Simulation summary

Stillinger-Weber (force field) run on ordered ZnS0.8Se0.2 in R3m, rhombohedral, uniaxial [1-100] strain of +1% finished: E_strained − E_unstrained = 0.467 meV/atom, tension-positive uniaxial stress = 0.756 GPa
DFT-PBE run on Sr2AlTaO6 (strontium aluminum tantalate) in C2/m, monoclinic, uniaxial [010] strain of +3% finished: E_strained − E_unstrained = 9.182 meV/atom, tension-positive uniaxial stress = 7.905 GPa
DFT-PBEsol run on ThNi2Ge2 in I4/mmm, tetragonal, +0.75% equibiaxial strain in (001) finished: V/N = 17 A^3/atom
BLYP run on TiMo in C2/m, monoclinic finished: DOS near EF (about ±0.2 eV) = 1.341 states/eV per atom
DFT-PBEsol run on HfSn3O8 in P2/m, monoclinic finished: theoretical Eg^dir = 1.559 eV
DFT-PBE run on InGa3O6 in Cm, +3% biaxial strain in the (001) plane (remark: doubtful) finished: direction-averaged hole mass mh (harmonic mean) = 1.615 m₀
rev-vdW-DF2 run on TaVO5 in I4mm, tetragonal finished: V/N = 17 A^3/atom [expt.: TaVO5 (Pnma): volume = 16.19 Å³/atom (diffraction)]
DFT-r2SCAN run on BaAl4 in I4/mmm, tetragonal finished: DOS near EF (about ±0.2 eV) = 0.242 states/eV per atom
DFT-PBEsol run on gamma-trigermanium tetranitride finished: V/N = 10 A^3/atom
WC run on rock-salt scandium(III) nitride, +3.6% equibiaxial strain in (001) finished: V/N = 12 A^3/atom [expt.: unstrained ScN (Fm-3m): volume = 11.46 Å³/atom (diffraction)]
DFT-PBE run on ScCu2 in I4/mmm, tetragonal, (001) biaxial strain, ε∥ = +1.6%, ε⊥ = 0 (remark: without LO-TO splitting) finished: highest-frequency Γ mode without LO–TO splitting = 242 cm-1
DFT-PBEsol run on ordered W0.5Mo0.5S2 in P-6m2, hexagonal (remark: doubtful: it includes the strain energy of another functional's geometry) finished: heat of formation = -1.0 eV atom⁻¹
GLLB-SC run on ilmenite-type NaNbO3 in R-3 (remark: doubtful) finished: me* = 2.55 m₀
DFT-r2SCAN run on WSnTe4 in P-6m2, hexagonal finished: DOS near EF (about ±0.2 eV) = 0.349 states/eV per atom
DFT-PBE run on wurtzite MgTe in P63mc, +2.4% biaxial strain in the (0001) plane finished: V/N = 35 A^3/atom [expt.: unstrained MgTe (P63mc): volume = 33.00 Å³/atom (diffraction)]
DFT-PBEsol run on NiCu in Cmmm, orthorhombic (remark: doubtful) finished: DOS near EF (about ±0.2 eV) = 0.874 states/eV per atom
DFT-PBE run on CsKSnCl6 in F-43m finished: a-axis length = 10.52 Å, crystal density = 2.874 g/cc, nearest-neighbor distance averaged over all atoms = 2.753 Å, shortest Sn nearest-neighbour distance = 2.476 Å, first-shell Sn bond distance (max.) = 2.476 Å
HSE06@PBE run on rock-salt strontium monoselenide in Fm-3m, cubic finished: theoretical Eg^dir = 3.765 eV [expt.: smallest direct gap = 4.47 eV (NaCl type, single crystal, 2 K, direct gap at X point)]
rSCAN run on NbMoN2 in P-6m2, at 7.5 GPa finished: DOS near EF (about ±0.2 eV) = 0.374 states/eV per atom
DFT-r2SCAN run on LuNbO4 in P-4m2, on the lattice of ScNbO4 (remark: doubtful) finished: me* = 0.65 m₀
optB88-vdW run on LaIn2 in Imma, orthorhombic finished: DOS near EF (about ±0.2 eV) = 0.758 states/eV per atom
DFT-PBE run on cubic lead zirconium oxide finished: GH = 79.45 GPa, VRH-averaged elastic modulus E = 203.8 GPa, stiffness matrix element C11 = 293.4 GPa, stiffness matrix element C12 = 87.56 GPa, stiffness matrix element C44 = 66.77 GPa [expt.: C11 = 180 GPa (cubic perovskite, single crystal, paraelectric phase, just above Tc, slightly clamped, Brillouin light scattering), C44 = 71.3 GPa (cubic perovskite, single crystal, paraelectric phase, about 151 K above the antiferroelectric transition, Brillouin light scattering)]
WC run on In2Ga3P2As3 in Imm2 finished: theoretical Eg^dir = 0.205 eV
DFT-PBEsol run on SnGe2Te3 in P-3m1, trigonal, +2% equibiaxial strain in (0001) finished: E_strained − E_unstrained = 5.755 meV/atom, mean in-plane stress σ∥ (positive = tensile) = 1.710 GPa